Simulation summary

Q: What does r2SCAN meta-GGA give for CuBe2 (Fd-3m)?
A: The resistivity at 300 K of a square wire 8 nm wide in r2SCAN is 22.2 μΩ cm.

Task: estimate the r2SCAN+rVV10 result for elpasolite YLiCs₂Br₆.
Answer: change of the mean refractive index with pressure 27.78 10⁻³ per GPa, largest stress-optic coefficient 2.48 per TPa, largest acousto-optic figure of merit for longitudinal sound 15.1 10⁻¹⁵ s³/kg and largest Brillouin figure n⁷p²/ρv 211.8 10⁻⁹ m² s/kg

Q: What does HSE06 hybrid DFT give for wurtzite MgSe (P6₃mc, #186)?
A: The calculated least direct gap is 3.64 eV.
As measured, MgSe (zinc blende, F-43m) has a band gap of 4.05 eV (300 K).

Q: What does r2SCAN meta-GGA give for LiGa2 (Pmma)?
A: The volume is 17 Å³/atom.

Task: estimate the r2SCAN meta-GGA result for cubic CuBa₂H₆ (Fm-3m, #225) (remark: the magnetic order is undecided).
Answer: largest atomic moment 0.30 μB, magnetisation 0.00 T, size of the spin polarisation at Fermi level 0.0 % and lead of parallel spins over the best other order -1 meV per magnetic atom

Q: What does HSE06 hybrid DFT give for rhombohedral VNaO₃ (R3c, #161)?
A: The calculated band gap is 3.4 eV.
Experiment gives VNaO3 (C2/c) a band gap of 3.1 eV (powder, 295 K, diffuse reflectance).

Q: What does r2SCAN meta-GGA give for hexagonal Li₂O (P6₃mc, #186)?
A: The density is 2.00 g/cm³, the energy above competing phases is 122 meV/atom and the cohesive energy is 3.86 eV/atom.
As measured, Li2O (Fm-3m) has a density of 2.013 g/cm³ (298 K) and a cohesive energy of 279.7 kcal/mol (experimental atomization energy per formula unit).

Task: estimate the GGA-PBE result for tetragonal CuZrGeSb (P4/nmm, #129).
Answer: magnetic moment 0.0 μB/atom

Task: estimate the r2SCAN meta-GGA result for tetragonal Mg₂₆Ba₇P₇ (P4/mmm, #123) (remark: the magnetic order is undecided).
Answer: magnetic moment 0.1 μB/atom

Task: estimate the r2SCAN meta-GGA result for rhombohedral MgScH₄ (R-3m, #166).
Answer: magnetic moment 0.0 μB/atom

Task: estimate the r2SCAN meta-GGA result for orthorhombic Hf₂Sc₂O₇ (Amm2, #38).
Answer: magnetic moment 0.0 μB/atom

Task: estimate the r2SCAN+rVV10 result for tetragonal La₂Cl₃ (I4/mmm, #139).
Answer: formation energy -2.2 eV/atom

Task: estimate the r2SCAN+rVV10 result for LiBi2 (P4/mmm).
Answer: energy above competing phases 34 meV/atom and states at Fermi level 0.36 per eV per atom

Q: What does r2SCAN+rVV10 give for orthorhombic RbAsH₂ (Amm2, #38)?
A: The formation energy is -0.3 eV/atom.

Task: estimate the DD-r2SCANH with spin-orbit coupling result for clinopyroxene MgGeO3 (C2/c).
Answer: calculated band gap 6.4 eV
In the lab, MgGeO3 (Pbca) shows an optical gap of 5.68 eV (polycrystal, 295 K, diffuse reflectance).

Task: estimate the r2SCAN+rVV10 result for chalcopyrite InGaP2 (I-42d).
Answer: magnetic moment 0.0 μB/atom

Task: estimate the HSE06 hybrid DFT result for orthorhombic ZrBO₃F (Pmma, #51).
Answer: electronic permittivity 2.86, lowest optical vibration at Γ -33 cm⁻¹ and highest vibration at Γ, with the longitudinal shift 1628 cm⁻¹

Task: estimate the r2SCAN meta-GGA result for YScB4C2 (Immm).
Answer: magnetic moment 0.0 μB/atom

Task: estimate the r2SCAN meta-GGA result for orthorhombic Ti₂HfB₄ (Immm, #71).
Answer: formation energy -1.0 eV/atom

Task: estimate the r2SCAN+rVV10 result for NaSbO2 (C2/c).
Answer: volume 15 Å³/atom

Q: What does r2SCAN, of the electrons alone, at long wavelengths give for orthorhombic RhScPr₂O₆ (Pmc2₁, #26)?
A: The refractive index is 2.554 and the birefringence is 0.336.

Q: What does r2SCAN+rVV10 give for K2NiAs2 (Cmcm) (remark: without LO-TO splitting)?
A: The highest zone-center phonon is 334 cm-1.

Q: What does r2SCAN meta-GGA give for trigonal AcYFr₂S₄ (P-3m1, #164)?
A: The magnetic moment is 0.0 μB/atom.

Q: What does r2SCAN+rVV10 give for tetragonal HgCs₂S₂ (I4/mmm, #139)?
A: The density is 4.21 g/cm³, the energy above competing phases is 30 meV/atom and the cohesive energy is 2.71 eV/atom.

Q: What does HSE06 hybrid DFT give for tetragonal YOBr (P4/nmm, #129)?
A: The calculated band gap is 5.6 eV.

Task: estimate the r2SCAN meta-GGA result for orthorhombic Sn₂Cs₃F₇ (Fmm2, #42).
Answer: volume 24 Å³/atom

Task: estimate the r2SCAN meta-GGA result for ZrNbB2P (P3m1).
Answer: magnetic moment 0.0 μB/atom

Task: estimate the r2SCAN meta-GGA result for rhombohedral PdIrLi₃ (R-3m, #166).
Answer: largest atomic moment 0.57 μB, magnetisation 0.00 T, size of the spin polarisation at Fermi level 0.0 % and lead of parallel spins over the best other order -9 meV per magnetic atom

Q: What does GGA-PBEsol give for tetragonal IrRu₂NbLu₂ (P4/mmm, #123)?
A: The magnetic moment is 0.0 μB/atom.

Q: What does r2SCAN+rVV10 give for Ba3I5Cl (Imm2)?
A: The formation energy is -2.2 eV/atom.

Q: What does rev-vdW-DF2 give for tetragonal ZnCl₂ (I-42d, #122)?
A: The magnetic moment is 0.0 μB/atom.

Task: estimate the r2SCAN meta-GGA result for monoclinic Ga₂MgGe₂O₈ (P2₁/c, #14).
Answer: formation energy -2.1 eV/atom